Simulation summary

| Crystal | Symmetry | System | experiment | Method | Volume per atom [Å3/atom] |
|---|---|---|---|---|---|
| BaSrCuO3 | Pmmm | 1 + 1 superlattice | - | MACE-MPA-0 (machine-learned potential) | 16.3 |
| W2CoIr | Pmma | 2 + 2 superlattice | - | PET-OMat-S (machine-learned potential) | 14.3 |
| Sc4Au2TlCd | P4/mmm | 2 + 2 superlattice | - | DFT (PBEsol) | 20.3 |
| LaYIr2Zn | Pmmn | 2 + 2 superlattice | - | DFT (PBEsol) | 20.4 |
| 2H-ZnS | - | - | volume = 19.81 Å³/atom (diffraction) | BLYP+U | 21.5 |
| BiTa2Zr4Sb | P4/mmm, #123 | 2:2 superlattice | - | PET-MAD-S 1.6 (machine-learned potential) | 21.7 |
| NaSrZnBi | F-43m | - | - | DFT (r2SCAN) | 29.7 |
| Cu3YAsP | P3m1, #156 | 1:1 superlattice | - | DFT-LDA | 14.7 |
| Pt2Mg3Ag3 | R-3m | 2 + 2 superlattice | - | EAM (force field) | 17.8 |
| NiPd4Fe3 | I4/mmm, #139 | - | - | EAM (force field) | 13.3 |
| ZnMgSbN3 | Cm, #8 | 1:1 superlattice | - | PET-OMat-S (machine-learned potential) | 13.7 |
| GaAlCu2O4 | P-3m1, #164 | 1:1 superlattice | - | DFT (PBEsol) | 10.4 |